Simulation summary

At the MACE-MPA-0 (machine-learned potential) level, FePd3Au (C2/c) shows a shear modulus (Hill average) of 50.69 GPa, a Young's modulus (Hill average) of 137.5 GPa, a Poisson's ratio (Hill average) of 0.356, a longitudinal speed of sound in a polycrystal of 4.286 km/s, a transverse speed of sound in a polycrystal of 2.027 km/s and an elastic Debye temperature of 272.9 K.
At the r2SCAN meta-GGA level, Sr2Ir3Rh (#166) shows a volume of 19.1 Å³ per atom.
At the r2SCAN meta-GGA level, an iridium dopant on a ruthenium site in RuAgF6 (#163) (1 in 6) shows a lattice constant a of 5.170 Å, a lattice constant c of 10.12 Å, a mean distance from the doped site to its 6 nearest neighbours of 1.903 Å and a change in volume per atom of -0.406 %.
Experiment gives ScVO4 (I41/amd) an optical gap of 3.49 eV (77 K, lowest band of the luminescence excitation spectrum). According to HSE06 hybrid DFT, scheelite-type ScVO4 (I41/a) has a calculated band gap of 4.08 eV.
According to N12, an iron dopant on a chromium site in CrHfCN (#8) (1 in 8) (remark: doubtful: the moment doesn't fit the electron count, so bands are partly filled on this k-mesh) has a net spin moment of the cell of 2.587 μB and a largest spin moment on one atom of 2.105 μB.
At the MACE-MPA-0 (machine-learned potential) level, the (101) surface of Ba2Rh (P42/mnm) (7.7 Å film) shows a surface energy of 0.35 J/m².
According to DFT (PBEsol), ZnFePO5 (#2) has a calculated gap between filled and empty levels of 0.000 eV.
At the MS0 level, a tin dopant on an aluminum site in RuNiGaAl (#47) (1 in 8) shows a density of states within about 0.4 eV of the Fermi level of 0.335 states/eV per atom.
According to PBEsol+DMFT, CoSn2 (I4/mcm) has a largest lasting moment of a d shell in the paramagnet of 0.179 μB and a largest instantaneous moment of a d shell of 1.392 μB.
At the SCAN+rVV10 level, the (110) surface of rutile MoO2 (3.5 Å film) shows a density of states within about 0.2 eV of the Fermi level of 0.753 states/eV per atom.
According to MACE-MPA-0 (machine-learned potential), Bi3S4 (#166) (remark: doubtful: it includes the strain energy of another functional's geometry) has a formation energy of -0.28 eV per atom.
According to r2SCAN meta-GGA, La2PtPd2 (#71) has a lattice constant a of 4.190 Å, a lattice constant b of 6.796 Å, a lattice constant c of 8.067 Å, a density of 9.914 g/cm³, a mean distance to the nearest neighbour of 2.865 Å and a shortest distance between two atoms of 2.731 Å.
According to HISS, the (100) surface of V8Mo (I4/mmm) (8.9 Å film) (remark: doubtful: it includes the strain energy of another functional's geometry) has a surface energy of 2.70 J/m².
At the DFT-LDA level, ScGeTaO6 (#102) shows a calculated band gap of 2.09 eV.
According to r2SCAN meta-GGA, the (100) surface of Li2RaGeSe4 (I-42m) (10.5 Å film) has an ionization potential of 5.94 eV.
According to DFT (PBEsol), the (110) surface of Y2ScCu3 (P4/mmm) (9.5 Å film) has a surface energy of 1.23 J/m².
At the r2SCAN meta-GGA level, Pd substituting for Pt (next to 5 Pt, 8 Sc and 1 Zn) in Sc5Pt4Zn (P4/mmm) (1 in 16) shows a density of states within about 0.4 eV of the Fermi level of 0.574 states/eV per atom.
According to DFT (PBEsol), a hafnium dopant on a lanthanum site (next to 4 La and 12 Pt) in La3YPt8 (#8) (1 in 9) (remark: doubtful: the average over energy may be far from the value at the Fermi level itself, and can even change the other way) has a density of states within about 0.4 eV of the Fermi level of 0.517 states/eV per atom.
According to vdW-DF, neutral antisite nickel on the iron sublattice in Sr2FeNiO6 (#225) (40-atom cell) has a density of states within about 0.4 eV of the Fermi level of 0.742 states/eV per atom and a largest spin moment on one atom of 2.597 μB.
According to SCAN+rVV10, a molybdenum dopant on a platinum site in PtCu3 (#221) (1 in 8) (remark: doubtful: it includes the strain energy of another functional's geometry) has a substitution energy of 2.60 eV.
When MnPt3 (Pm-3m) is measured, the ordered moment is 3.64 μB (Cu3Au type, for Mn, ordered state). At the LDA (VWN) level, L12 MnPt3 shows a density of states within about 0.4 eV of the Fermi level of 0.875 states/eV per atom, a spin polarisation near the Fermi level of 40.89 % and a largest spin moment on one atom of 3.637 μB.
According to MS0, a (110) film of Ir4Zn5 (about 11 Å thick ({100} on the underlying cubic axes), with Cd for the outermost Zn) has a calculated band gap of 0.00 eV.
According to r²SCAN+D4, a chlorine dopant on a tellurium site (site 6 of 8) in Cd3Zn5Te8 (#8) (1 in 24) (remark: doubtful: it includes the strain energy of another functional's geometry) has a substitution energy of 0.33 eV.
At the DFT-LDA level, a tin dopant on an indium site (site 2 of 4) in In4NAs3 (#4) (1 in 16) (remark: doubtful: the moment doesn't fit the electron count, so bands are partly filled on this k-mesh) shows a net spin moment of the cell of 0.739 μB and a largest spin moment on one atom of 0.145 μB.
At the HISS+SOC level, the (010) surface of Sr2PdO4 (#55) (4.9 Å film) shows a calculated band gap of 2.93 eV.
According to DFT (PBEsol), neutral antisite chromium on the tin sublattice in CrPd6Sn (#123) (32-atom cell, from the pure elements) has a formation energy of 1.95 eV.
At the r2SCAN meta-GGA level, an antimony dopant on a boron site in Mg3BN3 (#123) (1 in 8) shows a substitution energy of 6.25 eV.
According to r2SCAN meta-GGA, a neutral Mg-on-Ca antisite (site 2 of 2) in Ca4MgSe5 (R-3m) (30-atom cell, from the pure elements) has a formation energy of 1.91 eV.
At the r2SCAN meta-GGA level, a chromium dopant on a palladium site (site 2 of 2) in alpha-NbPd3 (1 in 27) shows a density of states within about 0.4 eV of the Fermi level of 0.504 states/eV per atom, a spin polarisation near the Fermi level of -7.79 %, a net spin moment of the cell of 3.918 μB and a largest spin moment on one atom of 3.523 μB.
At the DFT (PBEsol) level, a bismuth dopant on an antimony site in α-MgAgSb (1 in 8) shows a substitution energy of 0.31 eV.
According to HISS, Ba3SiO5 (I4/mcm) has a calculated widest gap near the Fermi level of 5.662 eV and a calculated gap between filled and empty levels of 5.662 eV.
According to r2SCAN meta-GGA, a neutral chlorine monovacancy in CsCaSbCl6 (#149) (27-atom cell) has a net spin moment of the cell of 1 μB and a largest spin moment on one atom of 0.399 μB.